DFT results

Task: estimate the DFT (r2SCAN) result for Au$_{3}$Hg (P6$_{3}$/mmc, hexagonal).
Answer: RMS Fermi velocity v$_{F}$,rms 12.44 10⁵ m/s, ħω_p,a 7.36 eV, b-axis plasma energy ħω_p 7.36 eV and plasma energy along the c direction 8.87 eV

Task: estimate the r2SCAN+rVV10 result for InSnGeAs (R3m).
Answer: D$_{calc}$ 5.58 g/cm³, ΔE vs. competing phases 40 meV per atom and atomisation energy per atom 3.45 eV per atom

Q: What does DFT-PBEsol give for Li$_{2}$CuSb (F-43m, cubic)?
A: The V/N is 15 Å³ per atom.

Task: estimate the r2SCAN+rVV10 result for Zn$_{3}$Ge$_{2}$Te$_{5}$ (R3m, rhombohedral).
Answer: V/N 28 Å³ per atom

Q: What does DFT (r2SCAN) give for CaTaNbO4 (Pma2)?
A: The bulk modulus B$_{0}$ is 171 GPa.

Task: estimate the Boltzmann equation in PET-MAD, on a structure that the potential relaxed and DFT didn't result for Na3HTe (Pm-3m) (temperature: 300).
Answer: MLIP-BTE ⟨κ$_{lat}$⟩ at 300 K 1.33 W/mK, lattice thermal conductivity (LTC) along the highest-LTC direction, MLFF-based BTE, 300 K 1.33 W/mK, phonon thermal conductivity κ$_{ph}$ in the direction where it is lowest, from the Boltzmann equation with an ML potential at 300 K 1.33 W/mK, ratio of maximum to minimum directional lattice thermal conductivity at 300 K from the Boltzmann transport equation with a machine learning interatomic potential 1.00, average lattice thermal conductivity without isotope scattering at 300 K from the Boltzmann transport equation with a machine-learned interatomic potential 1.33 W/mK and avg. phonon linewidth/frequency (300 K, BTE, ML potential) 5.40 %

Q: What does r2SCAN+rVV10 give for Rb$_{2}$Er(SeO$_{3}$)F$_{3}$ (R3m, rhombohedral)?
A: The bulk modulus B$_{0}$ is 47 GPa.

Q: What does hybrid DFT (HSE06) give for Sn$_{5}$PoTe$_{4}$ (I4mm, tetragonal)?
A: The theoretical minimum direct band gap is 0.46 eV.

Q: What does DFT (r2SCAN) give for Li$_{3}$Sr$_{2}$InO$_{4}$ (R3m, rhombohedral)?
A: The enthalpy of formation is -2.1 eV per atom.

Q: What does DFT (r2SCAN) give for WP (I4$_{1}$md, tetragonal)?
A: The V/N is 14 Å³ per atom.
Measurements on WP (Pnma) find a volume of 14.39 Å³/atom (diffraction).

Q: What does DFT (r2SCAN) give for Ni$_{3}$BeSi$_{4}$ (R-3m, rhombohedral)?
A: The intrinsic resistivity at 300 K is 8 μΩ cm.

Task: estimate the DFT (r2SCAN) result for TiCrSi$_{4}$ (F222, orthorhombic).
Answer: D$_{calc}$ 4.55 g/cm³, ΔE vs. competing phases 93 meV per atom, atomisation energy per atom 4.79 eV per atom and N(E$_{F}$) 0.48 per eV per atom

Q: What does DFT (r2SCAN) give for TaNb$_{2}$Sn (Ama2, orthorhombic)?
A: The modulus of rigidity is 37 GPa and the Young's modulus is 103 GPa.

Q: What does hybrid DFT (HSE06) give for BeThO3 (Pm-3m)?
A: The V/N is 10 Å³ per atom.

Task: estimate the HSE06 with spin-orbit coupling where it matters, at 300 K result for LiGaN (P-3m1, trigonal).
Answer: HSE06 hole DOS mass 2.45 m₀

Q: What does DFT (r2SCAN) give for CoBeAl$_{3}$ (Cmcm, orthorhombic)?
A: The bulk modulus B$_{0}$ is 122 GPa.

Task: estimate the hybrid DFT (HSE06) result for Mg$_{2}$CuAgSb$_{2}$ (I-4c2, tetragonal) (temperature: 300) (remark: k-mesh untested).
Answer: lattice thermal conductivity along the most conductive direction at 300 K from the Boltzmann transport equation with HSE06 0.89 W/mK, mean lattice contribution to the thermal conductivity at 300 K with all elements monoisotopic (Boltzmann equation, HSE06) 0.88 W/mK, a-axis lattice thermal conductivity at 300 K (BTE, HSE06) 0.89 W/mK, κ$_{ph}$,b (300 K, HSE06 BTE) 0.89 W/mK and κ$_{L}$ along c at 300 K (HSE06, phonon BTE) 0.85 W/mK

Task: estimate the DFT (r2SCAN) result for a (01-12)-oriented surface of YHfN$_{2}$Cl (P3m1, trigonal) (remark: may be polar).
Answer: surface energy per unit area 0.8 J m⁻²

Q: What does Boltzmann equation in r2SCAN give for Th$_{2}$SiH$_{2}$S (P-3m1, trigonal) (temperature: 300)?
A: The directionally averaged lattice contribution to the thermal conductivity at 300 K (DFT, r2SCAN) is 13.2 W/mK, the lowest directional κ$_{L}$ at 300 K (r2SCAN, phonon BTE) is 9.41 W/mK, the κ$_{L}$ anisotropy (max/min) at 300 K from the r²SCAN phonon BTE is 1.60, the average relative linewidth ⟨Γ/ω⟩ at 300 K from the r2SCAN phonon Boltzmann equation is 0.75 % and the r2SCAN BTE coherent share of κ$_{lat}$ at 300 K is 0.34 %.

Q: What does r2SCAN, for the best-conducting or the mean polarisation give for LiZnSn (F-43m, cubic)?
A: The energy of the lowest-lying plasmon mode for the most conducting or the mean polarization is 2.40 eV.

Task: estimate the r2SCAN+U result for CuMgF$_{4}$ (Cmmm, orthorhombic).
Answer: magnetization M 0.0 μ_B/atom

Q: What does r2SCAN+D4 give for Ge$_{2}$Si$_{4}$As (P-3m1, trigonal)?
A: The theoretical band-gap energy is 0.5 eV.

Q: What does DFT (r2SCAN) give for Sr$_{2}$Mg$_{2}$Ta$_{3}$Fe$_{2}$Ni$_{2}$Sb$_{3}$As$_{2}$S$_{2}$ (I-4m2, tetragonal)?
A: The enthalpy of formation is -0.8 eV per atom.

Task: estimate the hybrid DFT (HSE06) result for HgZnTe2 (Pna21).
Answer: theoretical band-gap energy 1.0 eV